Ga2S2Te (space group I41md, no. 109) by hybrid DFT (HSE06) -> lattice constant a 7.140 Å, lattice constant c 10.25 Å, density 4.208 g/cm³, mean distance from Ga to its 4 nearest neighbours 2.387 Å
BaLaLuO2 (space group P4/mmm, no. 123), m/n superlattice, m = 1, n = 1 by SOGGA -> volume 29.3 Å³ per atom
Mo3Rh (space group Pm-3n, no. 223) by optB88-vdW -> computed band gap 0.00 eV
CrTi2HfC2N2 (space group Cm, no. 8), m/n superlattice, m = 2, n = 2 by MACE-MPA-0 (machine-learned potential) -> volume 10.0 Å³ per atom
Ta2MoFe (space group P4/mmm, no. 123) by MACE-MPA-0 (machine-learned potential) -> volume 15.7 Å³ per atom
TaTiCo6 (space group P4/nmm), 2 + 2 superlattice by MACE-MPA-0 (machine-learned potential) -> formation energy -0.20 eV per atom
CsRbMgCdSb2 (space group Pmm2), 1 + 1 superlattice by DFT (r2SCAN) -> hole mass (harmonic mean over directions) 0.421 m_e, shear modulus (Hill average) 11.44 GPa, Young's modulus (Hill average) 28.76 GPa, Poisson's ratio (Hill average) 0.257, longitudinal speed of sound in a polycrystal 2.746 km/s, transverse speed of sound in a polycrystal 1.571 km/s
Lu6InPbC2 (space group P4/mmm, no. 123), m/n superlattice, m = 1, n = 1 by DFT-PBEsol -> density of states within about 0.4 eV of the Fermi level 0.281 states/eV per atom
LaYScGaC (space group Pmmm, no. 47), m/n superlattice, m = 3, n = 3 by DFT (r2SCAN) -> density of states within about 0.4 eV of the Fermi level 0.451 states/eV per atom
Sr3CaCuAgSb2 (space group Pmm2, no. 25), m/n superlattice, m = 1, n = 1 by mBEEF (remark: doubtful: it includes the strain energy of another functional's geometry) -> formation energy -0.67 eV per atom
Gd4BiSbO4 (space group P4/mmm, no. 123), m/n superlattice, m = 1, n = 1 by optB88-vdW+U -> density of states within about 0.4 eV of the Fermi level 0.138 states/eV per atom, spin polarisation near the Fermi level -0.74 %, largest spin moment on one atom 6.843 μB
Ti4Ag (space group I4/mmm, no. 139) by EAM (force field) -> elastic constant C44 51.08 GPa, highest zone-centre vibration of the computed cell 270.4 cm⁻¹, Poisson's ratio (Hill average) 0.353, longitudinal speed of sound in a polycrystal 5.037 km/s, transverse speed of sound in a polycrystal 2.400 km/s, elastic Debye temperature 307.2 K
ScNbC2 (space group P63/mmc, no. 194) by PET-OMat-S (machine-learned potential) -> shear modulus (Hill average) 92.48 GPa, Young's modulus (Hill average) 240.6 GPa, elastic constant C11 335.9 GPa, elastic constant C12 102.0 GPa, elastic constant C13 162.6 GPa, elastic constant C33 286.7 GPa
Fe6SiGe (space group Pm-3, no. 200), m/n superlattice, m = 1, n = 1 by DFT (r2SCAN) -> bulk modulus 170 GPa
Ni2AsSe2, 2D sheet by DFT (LDA) -> density of states within about 0.2 eV of the Fermi level 0.528 states/eV per atom
KGaOTe (space group Pmm2, no. 25) by LAK (remark: doubtful: the k-mesh, or the interpolation on it, may be too coarse) -> density of states within about 0.4 eV of the Fermi level 0.164 states/eV per atom
Hf3Ti3Au2 (space group Pmmm, no. 47), m/n superlattice, m = 1, n = 1 by DFT (r2SCAN) -> density of states within about 0.4 eV of the Fermi level 0.890 states/eV per atom
InVO4 (space group I41/a, no. 88) by sX-LDA -> onset of strong absorption (10 per μm) 4.123 eV, reflectance at 589 nm 16.32 %, refractive index at 589 nm 2.356, extinction coefficient at 589 nm 0.000, refractive index at 193 nm 2.464, extinction coefficient at 193 nm 0.911
MnP-type PtSi by LAK (remark: doubtful: it includes the strain energy of another functional's geometry) -> formation energy -0.59 eV per atom; vs observed: formation enthalpy = -120 kJ/mol, or -0.62 eV/atom (298.15 K)
La2Rh2Pd2BiSbAs2 (space group P21/m, no. 11), m/n superlattice, m = 2, n = 2 by DFT (r2SCAN) -> volume 21.2 Å³ per atom
BaRh3Pb2 (space group P6/mmm, no. 191) by hybrid DFT (HSE06) -> density of states within about 0.4 eV of the Fermi level 0.324 states/eV per atom
HfTiN (space group P2/m, no. 10) by DFT (r2SCAN) -> density of states within about 0.4 eV of the Fermi level 0.611 states/eV per atom
SrRhNiSb2 (space group P4/nmm, no. 129) by DFT-PBEsol -> volume 20.7 Å³ per atom
NiZr (space group P21/m) by DFT-PBEsol -> formation energy -0.48 eV per atom; vs observed: NiZr (Cmcm): formation enthalpy = -97.1 kJ/mol (powder, calorimetry)
Cu2C2N2SeS (space group Pc), 2 + 2 superlattice by PET-OMAD-S (machine-learned potential) -> bulk modulus 49 GPa
AgAuIn4 (space group P-3m1, no. 164), m/n superlattice, m = 2, n = 2 by DFT-PBEsol -> formation energy -0.05 eV per atom
AgCuGa2Se2Te2 (space group C2) by hybrid DFT (HSE06) -> mean distance from Ga to its 4 nearest neighbours 2.537 Å
LaYZn2As2O2 (space group P21/m, no. 11), m/n superlattice, m = 2, n = 2 by SevenNet-l3i5 (machine-learned potential) -> shear modulus (Hill average) 18.97 GPa, Young's modulus (Hill average) 51.20 GPa, Poisson's ratio (Hill average) 0.349, longitudinal speed of sound in a polycrystal 3.686 km/s, transverse speed of sound in a polycrystal 1.774 km/s, elastic Debye temperature 224.1 K
La4MgAgPb2 (space group P4/mmm), 1 + 1 superlattice by DFT (r2SCAN) -> volume 30.8 Å³ per atom
Mn2FeCo (space group C2/m, no. 12), m/n superlattice, m = 2, n = 2 by vdW-DF2 -> computed band gap 0.00 eV
TiTaWCo (space group F-43m) by hybrid DFT (HSE06) -> density of states within about 0.4 eV of the Fermi level 0.367 states/eV per atom
Ti2In2N (space group R-3m) by PET-OMat-S (machine-learned potential) -> volume 16.8 Å³ per atom